## NiSi2 in Fm-3m
LDA results
unit-cell parameter a: 5.361 Å
experiment: a = 5.406 Å (cubic Fm-3m, diffraction)

## 4H-PbI2, 2D sheet, N = 3 layers
PET-MAD-S 1.6+D3(BJ) (machine-learned potential) results
cleaving energy: 0.2 J/m²